Simulation summary

compound & symmetry & experiment & theory & remark & result \\
\hline
HfCs$_{2}$F$_{6}$ & P$\bar{3}$m1 & - & r2SCAN+rVV10 & - & theoretical minimum direct band gap 8.24 eV \\
PbAg$_{7}$P$_{3}$S$_{12}$ & P2$_{1}$/c & volume = 21.37 Å³/atom (293 K, diffraction) & r2SCAN+D4 & - & volume per atom 21.4 A^3/atom \\
LaOs4Sb12 & Im-3 & - & BEEF-vdW & - & heat of formation -0.13 eV/atom \\
cubic Hf$_{3}$N$_{4}$ & I$\bar{4}$3d & volume = 10.75 Å³/atom (diffraction) & BEEF-vdW & - & volume per atom 10.9 A^3/atom \\
M-type hexaferrite Fe$_{12}$BaO$_{19}$ & - & - & BLYP & - & heat of formation -1.50 eV/atom \\
inverse spinel Fe$_{2}$MgO$_{4}$ & Imma & Fe2MgO4 (P4122): volume = 9.98 Å³/atom (diffraction) & LAK & - & volume per atom 10.6 A^3/atom \\
FeNdO$_{3}$ & Pnma & optical gap = 2.06 eV (orthorhombic) & vdW-DF-cx & 4f levels left out & theoretical minimum direct band gap 0.56 eV \\
ZnBa$_{2}$Si$_{2}$O$_{7}$ & C2/c & - & PBE & of the electrons alone, at long wavelengths & index of refraction (n) 1.77; birefringence Δn 0.0271 \\
skutterudite IrAs$_{3}$ & - & - & revTPSS & - & heat of formation -0.37 eV/atom \\
η-carbide-type Ni$_{2}$Ti$_{4}$O & - & - & PBE0 & - & magnetization M 0.59 μB per atom \\
In$_{2}$Zn$_{2}$S$_{5}$ & R3m & - & optB88-vdW & - & heat of formation -0.67 eV/atom \\
alpha-MnS & Fm-3m & - & B3LYP & - & theoretical energy gap 3.16 eV \\